At the GGA-PBEsol level, Ca$_3$AuIn$_3$SiGe (#174) shows an average DOS within approximately ±0.4 eV of the Fermi level of 0.236 states/eV per atom and a mixing enthalpy with respect to P$\bar{6}$2m Ca$_3$AuIn$_3$Ge$_2$ and P$\bar{6}$2m Ca$_3$AuIn$_3$Si$_2$ of 0.212 meV atom⁻¹. According to LDA, Zn$_3$V$_2$O$_8$ (#64) has a computed max. energy gap near E$_F$ of 2.648 eV and a computed gap between the highest occupied and lowest unoccupied levels of 2.648 eV. In experiments on it, the band gap is 2.96 eV (powder, UV-vis absorption edge with integrating sphere). At the r²SCAN level, a (110)-oriented PtAg$_2$Cu$_3$ surface (#47) (d$_{slab}$ = 6.6 Å) shows a surface energy γ of 1.20 J/m2. According to GGA-PBEsol, Rh$_6$Al$_2$B (#225) has an average DOS within approximately ±0.2 eV of the Fermi level of 0.702 states/eV per atom, a G$_H$ of 101.8 GPa, a Young's modulus E in the Hill approximation of 267.7 GPa, an elastic stiffness constant C$_{11}$ of 345.1 GPa, an elastic stiffness constant C$_{12}$ of 188.4 GPa and an elastic stiffness constant C$_{44}$ of 121.3 GPa. According to rev-vdW-DF2, Sb$_8$TeSe$_2$ (#12) has a mixing enthalpy with respect to R$\bar{3}$m Sb$_8$Te$_3$ and R$\bar{3}$m Sb$_8$Se$_3$ of 7.167 meV atom⁻¹. At the r2SCAN+SOC level, N substituting for C (next to 3 Hf and 3 Ti) in Hf3TiC2S2 (P3m1) (1 in 8) shows an average DOS within approximately ±0.4 eV of the Fermi level of 0.257 states/eV per atom. At the GGA-PBEsol level, ScMnSi (#129) shows an average DOS within approximately ±0.4 eV of the Fermi level of 0.807 states/eV per atom, an electron spin polarization in an energy window around E$_F$ of -9.97 %, a G$_H$ of 60.98 GPa, a Young's modulus E in the Hill approximation of 156.5 GPa, an elastic stiffness constant C$_{11}$ of 160.5 GPa and an elastic stiffness constant C$_{12}$ of 117.0 GPa. At the GGA-PBEsol level, aluminum incorporated on the zinc sublattice (site 2 of 2) in PtCu$_3$Zn$_4$ (#51) (1/16 substitution) shows an average DOS within approximately ±0.4 eV of the Fermi level of 0.296 states/eV per atom. According to LDA, alpha-Ta2C (P-3m1) has an average DOS within approximately ±0.4 eV of the Fermi level of 0.309 states/eV per atom. According to r²SCAN, Pt$_2$Ni$_3$Sn$_4$ (#156) has an atomic volume of 17.4 Å³ per atom. At the r²SCAN level, a neutral vacant nickel site (next to 8 Fe and 4 Ni) in Mn$_2$Fe$_5$Ni$_3$ (#10) (40-atom supercell) shows a mean outward NN displacement Δr around the defect of -0.012 Å and a maximum host-atom displacement of 0.154 Å. According to HSE06+D3(BJ), ordered Hf$_{0.5}$Zr$_{0.5}$Cl$_2$ (#6) (remark: doubtful: it includes the strain energy of another functional's geometry) has a mixing enthalpy with respect to Fmm2 ZrCl$_2$ and Fmm2 HfCl$_2$ of -1.128 meV atom⁻¹.